Simulation summary

compound	space group	case	method	remark	result	experiment
trigonal Te	P3121	-	SevenNet-0 (machine-learned potential)	doubtful: it relaxed to a cell whose proportions differ from the given one's by over 8%	average volume per atom 33.1 Å^3/atom	volume 33.77 Å³/atom (diffraction)
GaAgSeS	I212121	-3% biaxial strain parallel to (001)	GLLB-SC	-	average electron effective mass 0.14 m₀	-
hcp Zn	-	+2% [0001] uniaxial strain	PBE+D3(BJ)	-	average volume per atom 14.6 Å^3/atom	unstrained Zn (P63/mmc): volume 15.21 Å³/atom (diffraction)
HfSi3C2Ge2	P3m1	-	r²SCAN	-	DOS within ~0.2 eV of EF 0.255 states/eV per atom	-
Li4Ag3InS4	P-43m	-	LDA	-	direction-averaged hole mass mh (harmonic mean) 1.215 m₀	-
Sn2CuPt	Pnnm	+3% biaxial strain in (001), no Poisson relaxation	GGA-PBE	-	DOS within ~0.2 eV of EF 0.418 states/eV per atom; energy relative to the unstrained structure 21.28 meV per atom	-
Zn4SSe2Te	P3m1	-	AM05	-	average electron effective mass 0.12 m₀	-
GeSSe	-	2D form, isotropic in-plane strain of -1%	GGA-PBEsol	-	energy relative to the unstrained structure 2.114 meV per atom; average in-plane stress σ2D (+ tensile, − compressive) -0.934 N/m	-
AlGaCoPd	P4mm	pressurized to 8 GPa	rSCAN	-	net magnetization 0.21 Bohr magnetons per atom	-
KLiTa2O6	R32	-	GGA-PBEsol	-	crystal density 6.973 g cm⁻³; average distance from each atom to its closest neighbor 2.074 angstrom; a-axis length 5.497 angstrom; avg. NN distance at the Ta site (6 neighbors) 1.987 angstrom	-
O3-type NaCrS2	R-3m	-	r²SCAN	-	net magnetization 0.75 Bohr magnetons per atom	-
Ag2CdSiSe4	Aem2	-	GGA-PBEsol	-	crystal density 5.571 g cm⁻³; average distance from each atom to its closest neighbor 2.409 angstrom; a-axis length 8.395 angstrom; lattice parameter b 8.397 angstrom; lattice constant c 11.37 angstrom	-